PaNS in Pnma, orthorhombic / optB86b-vdW / mean atomic volume 16.4 A^3/atom
Ni6GeSi in P4/mmm, tetragonal / r²SCAN+rVV10 / mean atomic volume 10.6 A^3/atom
Cu2SiO3 in Immm, orthorhombic / r2SCAN meta-GGA / mean atomic volume 16.8 A^3/atom
CaBe2Al2N4 in P-3m1, trigonal / r2SCAN meta-GGA / mean atomic volume 9.7 A^3/atom
LiAs3O8 in P21/c / HSE06 hybrid DFT / mean atomic volume 9.1 A^3/atom
Fe2B (diiron boride) in Fddd, orthorhombic / r2SCAN meta-GGA / mean atomic volume 9.2 A^3/atom [observed: Fe2B (I4/mcm): volume = 9.24 Å³/atom (diffraction)]
Ag12Cd5AlSn5MoTe12Se12 in C2 / r²SCAN+rVV10 / mean atomic volume 29.7 A^3/atom
CaNiO3 in P6_322, hexagonal / r²SCAN+U / mean atomic volume 12.2 A^3/atom